With MACE-MPA-0 (machine-learned potential), we obtain for monoclinic Zn<sub>2</sub>HgO<sub>3</sub> (No. 5) a shear modulus (VRH average) of 28.20 GPa, a Young's modulus E in the Hill approximation of 77.90 GPa, a polycrystalline Poisson's ratio ν (Hill average) of 0.381, a polycrystalline longitudinal sound velocity of 4.455 km/s, a transverse elastic wave velocity in the polycrystal of 1.954 km/s and a Debye characteristic temperature from elastic data of 271.1 K. Calculations on hexagonal Ti<sub>4</sub>SiPd (No. 187) with PET-OMat-S (machine-learned potential) yield a shear modulus (VRH average) of 43.06 GPa, a Young's modulus E in the Hill approximation of 116.1 GPa, a c<sub>11</sub> of 202.3 GPa, a c<sub>12</sub> of 130.7 GPa, a c<sub>13</sub> of 73.40 GPa and a c<sub>33</sub> of 196.2 GPa. Calculations on rhombohedral SnMg<sub>2</sub>GeO<sub>6</sub> (No. 146) with MACE-MPA-0+D3(BJ) (machine-learned potential) yield a shear modulus (VRH average) of 100.3 GPa, a Young's modulus E in the Hill approximation of 254.2 GPa, a c<sub>11</sub> of 325.1 GPa, a c<sub>12</sub> of 121.5 GPa, a c<sub>13</sub> of 112.8 GPa and a c<sub>33</sub> of 293.6 GPa. Calculations on rock-salt tin(II) sulfide with optB88-vdW yield a shear modulus (VRH average) of 34.35 GPa, a Young's modulus E in the Hill approximation of 85.89 GPa, a c<sub>11</sub> of 138.3 GPa, a c<sub>12</sub> of 16.74 GPa, a c<sub>44</sub> of 22.99 GPa and a polycrystalline Poisson's ratio ν (Hill average) of 0.250. In experiments on SnS (Pnma), the shear modulus is 23.1 GPa (at room temperature, from the speeds of sound, on a sintered polycrystal), the Young's modulus is 39.6 GPa (ultrasonic pulse echo) and the Poisson's ratio is 0.37 (ultrasonic pulse echo). With PBE+SOC, we obtain for cubic indium(III) nitride (No. 216) a shear modulus (VRH average) of 47.68 GPa, a Young's modulus E in the Hill approximation of 125.1 GPa, a total energy per atom referenced to the wurtzite (B4) structure of 9.81 meV/atom, a polycrystalline Poisson's ratio ν (Hill average) of 0.312, a H<sub>V</sub> (empirical estimate) of 7.199 GPa and a polycrystalline longitudinal sound velocity of 5.179 km/s. When InN (P63mc) is measured, the Vickers hardness is 11.2 GPa. Calculations on rhombohedral ordered ZnS<sub>0.8</sub>Se<sub>0.2</sub> (No. 160) with Stillinger-Weber (force field) yield a shear modulus (VRH average) of 27.09 GPa, a Young's modulus E in the Hill approximation of 73.29 GPa, a c<sub>11</sub> of 118.4 GPa, a c<sub>12</sub> of 63.25 GPa, a c<sub>13</sub> of 63.37 GPa and a c<sub>33</sub> of 129.9 GPa. With SevenNet-l3i5 (machine-learned potential), we obtain for triclinic BiLi<sub>2</sub>AsF<sub>12</sub> (No. 2) a shear modulus (VRH average) of 12.96 GPa, a Young's modulus E in the Hill approximation of 30.65 GPa, a polycrystalline Poisson's ratio ν (Hill average) of 0.182, a polycrystalline longitudinal sound velocity of 2.914 km/s, a transverse elastic wave velocity in the polycrystal of 1.816 km/s and a Debye characteristic temperature from elastic data of 247.9 K. With DFT-LDA, we obtain for cubic zinc(II) oxide (No. 216) a shear modulus (VRH average) of 42.36 GPa, a Young's modulus E in the Hill approximation of 117.0 GPa, a c<sub>11</sub> of 190.2 GPa, a c<sub>12</sub> of 149.3 GPa and a c<sub>44</sub> of 68.60 GPa. Experimentally, ZnO (P63mc) has a Young's modulus of 129 GPa (approximate, value used for microwire). Experimentally, ZnO (zincite, P63mc) has a shear modulus of 46.3 GPa (298 K, isotropic average, constant electric field). With PET-OMat-S+D3(BJ) (machine-learned potential), we obtain for orthorhombic ordered W<sub>0.25</sub>Mo<sub>0.75</sub>S<sub>2</sub> (No. 63) a shear modulus (VRH average) of 36.82 GPa, a Young's modulus E in the Hill approximation of 91.86 GPa, a frequency of the highest optical mode at Γ in the computed cell of 459.0 cm^-1, a total-energy difference E − E(ordered Pmm2) of -0.085 meV/atom and a polycrystalline Poisson's ratio ν (Hill average) of 0.247. With CHGNet 0.3.0 (machine-learned potential), we obtain for B1 yttrium arsenide a shear modulus (VRH average) of 14.44 GPa, a Young's modulus E in the Hill approximation of 40.38 GPa, a c<sub>11</sub> of 107.4 GPa, a c<sub>12</sub> of 45.62 GPa, a c<sub>44</sub> of 8.19 GPa and a polycrystalline Poisson's ratio ν (Hill average) of 0.398. With DFT (PBEsol), we obtain for cubic Ba<sub>3</sub>GeSe<sub>4</sub> (No. 221) a shear modulus (VRH average) of 22.05 GPa, a Young's modulus E in the Hill approximation of 56.52 GPa, a c<sub>11</sub> of 102.0 GPa, a c<sub>12</sub> of 13.81 GPa and a c<sub>44</sub> of 13.32 GPa. Calculations on Hf2IrAgSn2 (R3m) with PET-OMat-S+D3(BJ) (machine-learned potential) yield a shear modulus (VRH average) of 51.07 GPa, a Young's modulus E in the Hill approximation of 134.7 GPa, a c<sub>11</sub> of 198.1 GPa, a c<sub>12</sub> of 88.82 GPa, a c<sub>13</sub> of 85.92 GPa and a c<sub>33</sub> of 197.3 GPa. Calculations on NbRu2 (Fd-3m) with PET-OMat-S (machine-learned potential) yield a shear modulus (VRH average) of 83.65 GPa, a Young's modulus E in the Hill approximation of 225.7 GPa, a c<sub>11</sub> of 331.3 GPa, a c<sub>12</sub> of 208.2 GPa, a c<sub>44</sub> of 102.8 GPa and a polycrystalline Poisson's ratio ν (Hill average) of 0.349. Calculations on rhombohedral Mg<sub>2</sub>PI (No. 160) with PET-OMat-S+D3(BJ) (machine-learned potential) yield a shear modulus (VRH average) of 9.31 GPa, a Young's modulus E in the Hill approximation of 25.17 GPa, a c<sub>11</sub> of 64.05 GPa, a c<sub>12</sub> of 36.37 GPa, a c<sub>13</sub> of 9.89 GPa and a c<sub>33</sub> of 36.54 GPa. With MEAM (force field), we obtain for rhombohedral iron palladium (No. 166) a shear modulus (VRH average) of 47.57 GPa, a Young's modulus E in the Hill approximation of 130.5 GPa, a c<sub>11</sub> of 292.8 GPa, a c<sub>12</sub> of 161.7 GPa, a c<sub>13</sub> of 114.7 GPa and a c<sub>33</sub> of 203.1 GPa. With SevenNet-l3i5 (machine-learned potential), we obtain for GaB3P2Sb2 (R3m) a shear modulus (VRH average) of 53.34 GPa, a Young's modulus E in the Hill approximation of 135.3 GPa, a c<sub>11</sub> of 174.0 GPa, a c<sub>12</sub> of 69.70 GPa, a c<sub>13</sub> of 45.64 GPa and a c<sub>33</sub> of 205.3 GPa. With PET-OMAD-S (machine-learned potential), we obtain for orthorhombic WZrSi<sub>2</sub> (No. 47) a shear modulus (VRH average) of 68.07 GPa, a Young's modulus E in the Hill approximation of 179.9 GPa, a polycrystalline Poisson's ratio ν (Hill average) of 0.322, a polycrystalline longitudinal sound velocity of 5.449 km/s, a transverse elastic wave velocity in the polycrystal of 2.794 km/s and a Debye characteristic temperature from elastic data of 371.5 K. With PET-OMAD-S (machine-learned potential), we obtain for WO3 (P4/nmm) a shear modulus (VRH average) of 94.80 GPa, a Young's modulus E in the Hill approximation of 240.5 GPa, a c<sub>11</sub> of 332.9 GPa, a c<sub>12</sub> of 195.0 GPa, a c<sub>13</sub> of 92.73 GPa and a c<sub>33</sub> of 214.8 GPa. With PET-OMat-S (machine-learned potential), we obtain for monoclinic NiRh<sub>5</sub>Co<sub>10</sub> (No. 6) a shear modulus (VRH average) of 87.14 GPa and a Young's modulus E in the Hill approximation of 212.3 GPa. Calculations on Ba2SbPO6 (Fm-3m) with MACE-MPA-0 (machine-learned potential) yield a shear modulus (VRH average) of 48.42 GPa, a Young's modulus E in the Hill approximation of 129.1 GPa, a c<sub>11</sub> of 174.5 GPa, a c<sub>12</sub> of 106.6 GPa and a c<sub>44</sub> of 61.41 GPa. With PET-MAD-S 1.6 (machine-learned potential), we obtain for wurtzite SiGe (P63mc) a shear modulus (VRH average) of 49.00 GPa, a Young's modulus E in the Hill approximation of 122.1 GPa and a relative energy E<sub>rel</sub> (reference: P-3m1 structure) of 3.90 meV/atom. With DFT (PBE), we obtain for trigonal Al<sub>2</sub>YN<sub>3</sub> (No. 164) a shear modulus (VRH average) of 115.4 GPa, a Young's modulus E in the Hill approximation of 290.4 GPa, a c<sub>11</sub> of 372.7 GPa, a c<sub>12</sub> of 131.9 GPa and a c<sub>13</sub> of 79.99 GPa. With SevenNet-l3i5 (machine-learned potential), we obtain for monoclinic ordered Hf<sub>0.5</sub>Zr<sub>0.5</sub>N (No. 8) a shear modulus (VRH average) of 123.6 GPa, a Young's modulus E in the Hill approximation of 318.9 GPa, a frequency of the highest optical mode at Γ in the computed cell of 506.6 cm^-1, a total-energy difference E − E(ordered C2/m) of -1.546 meV/atom, a polycrystalline Poisson's ratio ν (Hill average) of 0.289 and a polycrystalline longitudinal sound velocity of 6.356 km/s. Calculations on argutite (germanium oxide) (at the lattice parameters of VO<sub>2</sub>) with DFT (PBEsol) yield a shear modulus (VRH average) of 122.9 GPa, a Young's modulus E in the Hill approximation of 303.8 GPa, a c<sub>11</sub> of 231.1 GPa, a c<sub>12</sub> of 120.1 GPa and a c<sub>13</sub> of 147.5 GPa. In experiments on unstrained GeO2 (P42/mnm), the C11 is 337.2 GPa (single crystal, ultrasonics), the C12 is 188.2 GPa (single crystal, ultrasonics) and the C13 is 187.4 GPa (single crystal, ultrasonics). In experiments on unstrained GeO2 (tetragonal, P42/mnm), the shear modulus is 150 GPa (isotropic average) and the Young's modulus is 378 GPa. With PET-OMat-S (machine-learned potential), we obtain for monoclinic Zn<sub>4</sub>SnSSe<sub>4</sub> (No. 12) a shear modulus (VRH average) of 20.63 GPa and a Young's modulus E in the Hill approximation of 52.96 GPa. With r2SCAN meta-GGA, we obtain for cubic PtSTe (No. 216) a shear modulus (VRH average) of 25.19 GPa, a Young's modulus E in the Hill approximation of 64.84 GPa, a c<sub>11</sub> of 74.35 GPa, a c<sub>12</sub> of 38.89 GPa and a c<sub>44</sub> of 31.87 GPa. With DFT (PBEsol), we obtain for zinc-blende InSb (F-43m) a shear modulus (VRH average) of 20.11 GPa, a Young's modulus E in the Hill approximation of 52.13 GPa, a c<sub>11</sub> of 60.46 GPa, a c<sub>12</sub> of 33.65 GPa, a c<sub>44</sub> of 26.40 GPa and a polycrystalline Poisson's ratio ν (Hill average) of 0.296. When it is measured, the shear modulus is 22.1 GPa (isotropic average of measured elastic constants), the Young's modulus is 61.9 GPa (zincblende, isotropic polycrystal average), the C11 is 66.69 GPa (300 K, ultrasound), the C12 is 36.7 GPa (ZnS type, single crystal, adiabatic), the C44 is 30.2 GPa (ZnS type, single crystal, adiabatic) and the Poisson's ratio is 0.298 (isotropic average of measured elastic constants). With WC, we obtain for cubic magnesium metatitanate (No. 221) a shear modulus (VRH average) of 91.60 GPa, a Young's modulus E in the Hill approximation of 237.5 GPa, a c<sub>11</sub> of 365.2 GPa, a c<sub>12</sub> of 109.2 GPa and a c<sub>44</sub> of 73.03 GPa. Calculations on In3Al3PAs5 (P3m1) with PET-OMAD-S (machine-learned potential) yield a shear modulus (VRH average) of 29.02 GPa, a Young's modulus E in the Hill approximation of 75.23 GPa, a c<sub>11</sub> of 105.5 GPa, a c<sub>12</sub> of 42.48 GPa, a c<sub>13</sub> of 35.02 GPa and a c<sub>33</sub> of 117.9 GPa. Calculations on monoclinic ordered Sn<sub>0.5</sub>Ge<sub>0.25</sub>Si<sub>0.25</sub> (No. 6) with SevenNet-0 (machine-learned potential) yield a shear modulus (VRH average) of 14.71 GPa and a Young's modulus E in the Hill approximation of 40.00 GPa. With Stillinger-Weber (force field), we obtain for orthorhombic Hg<sub>3</sub>CdSTe<sub>3</sub> (No. 25) a shear modulus (VRH average) of 16.55 GPa, a Young's modulus E in the Hill approximation of 44.48 GPa, a polycrystalline Poisson's ratio ν (Hill average) of 0.344, a polycrystalline longitudinal sound velocity of 3.049 km/s, a transverse elastic wave velocity in the polycrystal of 1.487 km/s and a Debye characteristic temperature from elastic data of 157.8 K. Calculations on tetragonal Al<sub>2</sub>CuPt (No. 99) with EAM (force field) (remark: doubtful: it relaxed to a cell whose proportions differ from the given one's by over 8%) yield a shear modulus (VRH average) of 43.47 GPa, a Young's modulus E in the Hill approximation of 116.3 GPa, a c<sub>11</sub> of 200.1 GPa, a c<sub>12</sub> of 79.22 GPa, a c<sub>13</sub> of 99.22 GPa and a c<sub>33</sub> of 131.6 GPa.